At the PBE level, Na2 Ni1 O2 (Immm) (+1% [100] uniaxial strain) shows a calculated band gap of 0.68 eV.
According to HSE06@PBE, S3 Se1 Sn2 (Cm) (ordered Cm structure with 33% unlike-atom pairs) has a calculated band gap of 1.28 eV.
According to WC, Ge1 Mo2 Si7 W2 (P4mm) (+2.4% (001) biaxial strain) has a calculated band gap of 0.00 eV.
At the PBEsol level, Cu2 Sb2 Sr1 (P4/nmm) (+1% (001) biaxial strain) shows a calculated band gap of 0.00 eV. As measured, unstrained Cu2 Sb2 Sr1 (P4/nmm) has a band gap of 0 eV (a metal, no gap).
At the PBEsol level, Sr3SnZr2O9 (Cmmm) (at 12 GPa) shows a calculated band gap of 4.03 eV.
According to B3LYP, Cd1 Mg4 O5 (I-4m2) (-2.4% (001) biaxial strain) has a calculated band gap of 3.74 eV.
According to HSE06@PBE, H2 Mg1 (Pnma) has a calculated band gap of 2.90 eV.
At the HSE06@PBE level, As1 Ga1 In2 P2 (Imm2) shows a calculated band gap of 1.45 eV.
At the LDA level, CrHf4NbN6 (P-3m1) (+2.4% uniaxial strain along [0001]) shows a calculated band gap of 0.00 eV.
At the LAK level, Al1 O4 Ta1 (P-4m2) (at 4 GPa) shows a calculated band gap of 3.80 eV.
At the LDA level, Li2 Nb1 O6 Ta1 (R3) shows a calculated band gap of 3.39 eV.
According to HSE06@PBE, Al3 Ga1 O6 (R3) (+1.2% (0001) biaxial strain) has a calculated band gap of 6.01 eV. Experiment gives Al3 Ga1 O6 (alloy, R-3c) a band gap of 7.88 eV (film, XPS energy-loss onset).